HSE06 predicts that P2O3 (Cmc2_1) (remark: doubtful: it relaxed to a cell whose proportions differ from the given one's by over 8%) has a V/N of 18.5 A^3/atom. Experiment gives P2O3 (P21/m) a volume of 16.60 Å³/atom (diffraction).

r2SCAN gives PtTi4Al5 (P4/m) a density of states within about 0.2 eV of the Fermi energy of 0.541 states/eV per atom.

LAK predicts that Ru3Cu (Pmm2) has a calculated bandgap of 0.00 eV.

r2SCAN gives Fe2Co2Pd3 (R3m) (+0.8% biaxial strain in the (0001) plane) a density of states within about 0.2 eV of the Fermi energy of 0.611 states/eV per atom, a degree of spin polarisation around E_F of -51.92 %, a maximum local spin moment of 3.189 μB, a strain energy E_s of 1.558 meV atom⁻¹ and an average in-plane normal stress (+ tensile, − compressive) of 2.390 GPa.

r2SCAN gives Ag3In (I4/mmm) (+0.8% uniaxial strain along [001]) a calculated bandgap of 0.00 eV.

r2SCAN+rVV10 predicts that Zr4MoGa (P4/mcc) (remark: doubtful: it includes the strain energy of another functional's geometry) has a heat of formation of -0.21 eV atom⁻¹.

PBEsol gives Mo6AlSi (P4/mmm) a heat of formation of 0.04 eV atom⁻¹.

optB88-vdW predicts that hexagonal Mg2Ni (P6_222) (+2.25% shear strain between [11-20] and [1-100]) has a density of states within about 0.4 eV of the Fermi energy of 0.493 states/eV per atom.

PBEsol gives La4FeCuCo2Ge8 (Cm) (-1.5% biaxial strain in the (001) plane) a density of states within about 0.4 eV of the Fermi energy of 0.567 states/eV per atom, a strain energy E_s of 4.277 meV atom⁻¹ and an average in-plane normal stress (+ tensile, − compressive) of -2.513 GPa.

PBEsol predicts that IrRh2Co2Cu3 (Fmmm) has a heat of formation of 0.16 eV atom⁻¹.

PBEsol gives PbHg3Se3Te (Pmm2) a hole effective mass (harmonic mean over directions) of 1.379 m₀.

HSE06 predicts that NbS (P-6m2) (-2% biaxial strain in the (10-10) plane) has a density of states within about 0.2 eV of the Fermi energy of 0.480 states/eV per atom, a ⟨v_F⟩ of 7.026 10⁵ m/s, a strain energy E_s of 15.12 meV atom⁻¹ and an average in-plane normal stress (+ tensile, − compressive) of -8.325 GPa.

WC predicts that α-alane (AlH3) (at 20 GPa) has a hole effective mass (harmonic mean over directions) of 0.595 m₀.

GFN1-xTB (tight binding) predicts that In5Ga2N7 (R3m) has a B_0 of 82 GPa.

PBEsol predicts that NiAlSn (F-43m) has a B_0 of 116 GPa.

HSE06 gives AuTlI4 (C2/m) (at 2 GPa) a V/N of 37.2 A^3/atom.

HSE06 gives α-GeSe (at 2 GPa) a calculated minimum direct band gap of 1.314 eV. In the lab, GeSe (orthorhombic layered, Pnma) at ambient pressure shows a smallest direct gap of 1.21 eV (300 K, photoreflectance).

LDA predicts that C6H10N2O4 (Ibam) has a calculated minimum direct band gap of 1.539 eV.

r2SCAN gives MgHgZnTe3 (Imm2) (+3.6% shear strain between [010] and [001]) a hole effective mass (harmonic mean over directions) of 0.249 m₀, a strain energy E_s of 2.850 meV atom⁻¹ and a shearing stress of 0.782 GPa.

PBEsol predicts that BaSn2Te3 (P-3m1) (+2.4% uniaxial strain along [0001], other dimensions held) has a calculated bandgap of 0.59 eV.

r2SCAN+rVV10 gives LaAu3Al2 (P6/mmm) a density of states within about 0.2 eV of the Fermi energy of 0.473 states/eV per atom.

PET-OMAD-S (machine-learned potential) gives ZrTi5C4 (P3m1) a V/N of 12.6 A^3/atom.

BEEF-vdW gives Hf2CS MAX phase a calculated bandgap of 0.00 eV.

r2SCAN gives BaSrCaFeO6 (P4/nmm) a heat of formation of -2.38 eV atom⁻¹.